Within PBEsol, Ti2PtNiSi2 (space group #11) (under +3.38% shear between [100] and [010]) is found to have an average nearest-neighbor distance of 2.389 Å, a shortest bond length from Pt to its first coordination sphere of 2.415 Å and a largest Pt–ligand distance in the first coordination shell of 2.944 Å.
MnTe (manganese telluride) (space group #166) was studied in PBEsol, where its volume per atom equals 22.7 Å^3/atom. Experiment gives MnTe (P63/mmc) a volume of 26.62 Å³/atom (diffraction).
HfAgGe (space group #189) (2 GPa) was studied in PBEsol, where its lattice parameter a equals 6.732 Å, its c lattice constant equals 3.956 Å, its theoretical density equals 11.52 g/cc, its average nearest-neighbor distance equals 2.640 Å and its ⟨d_NN⟩ (Ag site, 12-fold coordination) equals 2.895 Å.
Pd3AgCu2Sn2 (space group #6) was studied in MACE-MPA-0 (machine-learned potential), where its ΔH_f equals -0.26 eV per atom.
AlB3N3P (space group Pmm2) was studied in PBE+D3(BJ) (remark: without LO-TO splitting), where its top zone-centre optical mode equals 1267 cm-1.
Within PBEsol, Y2InGaO6 (space group #164) is found to have a conduction-band effective mass of 0.23 m₀.
Within r2SCAN, SnO2 (tin dioxide) (space group #137) is found to have a lowest ω_opt(Γ) (< 0 if imaginary) of -52.93 cm-1, a mean electronic dielectric constant ε_∞ of 4.748 and a directionally averaged long-wavelength refractive index of 2.179. Experimentally, SnO2 (P42/mnm) has an electronic permittivity of 4.1 (approximate value). Experimentally, SnO2 (tetragonal, P42/mnm) has a refractive index of 1.997 (293 K).
In6GeS (space group #187) was studied in PBEsol, where its volume per atom equals 29.4 Å^3/atom.
SnSi3 (space group #42) ((010) biaxial strain, ε = +1.5%) was studied in PBE, where its volume per atom equals 25.7 Å^3/atom.
Within PBE, TaNbC2 (space group #123) is found to have a second-order elastic constant C13 of 145.6 GPa, a second-order elastic constant C33 of 657.3 GPa, a second-order elastic constant C44 of 165.7 GPa, a Poisson's ratio ν_H in the Hill approximation of 0.238, a polycrystalline P-wave velocity of 7.256 km s⁻¹ and a v_t (polycrystal) of 4.253 km s⁻¹.
A nanosheet of Cr3CoS4Br4 was studied in HSE06, where its net spin moment equals 0.75 μB/atom.
Cu2PbSnS5 (space group #156) was studied in LDA, where its volume per atom equals 18.1 Å^3/atom.
IrCo2Si6 (space group #164) was studied in SevenNet-l3i5 (machine-learned potential), where its bulk elastic modulus equals 165 GPa.
GeSi3C3Sn (space group #156) was studied in GFN1-xTB (tight binding), where its average DOS within approximately ±0.2 eV of the Fermi level equals 0.105 states/eV per atom.
Within PET-OMat-S (machine-learned potential), HfSiC2 (space group #160) is found to have a ΔH_f of -0.03 eV per atom.
SrRuO3 (space group I4/mcm) (+1.5% biaxial strain in the (110) plane) was studied in LDA (VWN), where its net spin moment equals 0.26 μB/atom. In the lab, unstrained SrRuO3 (GdFeO3-type orthorhombic perovskite, Pnma) shows a saturation moment per atom of 0.32 μB (approximate).
Zn5SSe2Te2 (space group #160) was studied in r2SCAN+D3(BJ), where its ΔH_f equals -0.70 eV per atom.
Within optB88-vdW, SrPbTi2O6 (space group #123) is found to have a volume per atom of 12.3 Å^3/atom.
Within GFN1-xTB (tight binding), gamma-copper(I) bromide ((111) biaxial strain, ε = -1%) is found to have a m_h* (harmonic average over directions) of 2.010 m₀, an energy difference ΔE with respect to the unstrained lattice of 1.062 meV/atom and a half-trace of the in-plane stress tensor (compression negative) of -0.692 GPa. Experimentally, unstrained CuBr (F-43m) has a hole mass of 1.4 m_e (from emission band temperature shift, exciton-electron collision emission).
W2Mo2SeTe7 (space group #6) was studied in optB88-vdW (remark: doubtful: it includes the strain energy of another functional's geometry), where its ΔH_f equals -0.12 eV per atom.
Within PBEsol, PbSi7 (space group #38) is found to have a calculated band gap of 0.00 eV.
Within PBEsol, ZrHf2O6 (space group C222) is found to have an isotropic shear modulus μ (Hill approximation) of 11.28 GPa, a Young's modulus E in the Hill approximation of 32.16 GPa, a Poisson's ratio ν_H in the Hill approximation of 0.426, a polycrystalline P-wave velocity of 4.629 km s⁻¹ and a v_t (polycrystal) of 1.662 km s⁻¹.
anatase (titanium dioxide) ((001) biaxial strain, ε = +2%) was studied in PBE0, where its calculated band gap equals 4.17 eV. Experimentally, unstrained TiO2 (anatase, I41/amd) has a band gap of 3.2 eV.
SnO (space group Pmn21) (-1% uniaxial strain along [001]) was studied in PBE+D3(BJ), where its energy difference ΔE with respect to the unstrained lattice equals 0.178 meV/atom and its uniaxial tensile stress (negative in compression) equals -0.135 GPa.